We ran r2SCAN+rVV10 on tetragonal Ba₄Se₃Br in I4/mmm, tetragonal and found that its volume is 35.6 Å³/atom.
We ran r²SCAN on chalcopyrite InCuS₂ in I-42d, tetragonal and found that its volume is 21.2 Å³/atom. In experiments on it, the volume is 21.04 Å³/atom (diffraction).
When orthorhombic VMn₂O₅ in Pnma, orthorhombic is calculated with r2SCAN+U, the volume is 12.3 Å³/atom.
When layered monoclinic GeSe₂ is calculated with r2SCAN+D4, the volume is 29.9 Å³/atom.
When orthorhombic Cu₄Ce₃Ge₄ in Immm, orthorhombic is calculated with r²SCAN, the volume is 18.9 Å³/atom.
When NaSmSe2 in R-3m is calculated with r²SCAN, the volume is 26.6 Å³/atom.
We ran r2SCAN+U on tetragonal MnNaRb₂F₆ in I4/mmm, tetragonal and found that its volume is 15.0 Å³/atom. Experimentally, it has a volume of 15.15 Å³/atom (diffraction).
When Zr3TiN4 in Pm-3m is calculated with r²SCAN, the volume is 11.5 Å³/atom.
We ran r²SCAN on Hf4GaC3 in P63/mmc and found that its volume is 14.4 Å³/atom.
When trigonal Zn₆RhCa₂ in P-3m1, trigonal is calculated with r²SCAN, the volume is 17.9 Å³/atom.
We ran HSE06 on orthorhombic MgB₄ in Pnma, orthorhombic and found that its volume is 8.8 Å³/atom. Experimentally, MgB4 (Pnma) has a volume of 9.04 Å³/atom (diffraction).
We ran HSE06 on rhombohedral ordered ZnTe₀.₂₅Se₀.₅S₀.₂₅ in R3m, rhombohedral and found that its volume is 23.7 Å³/atom.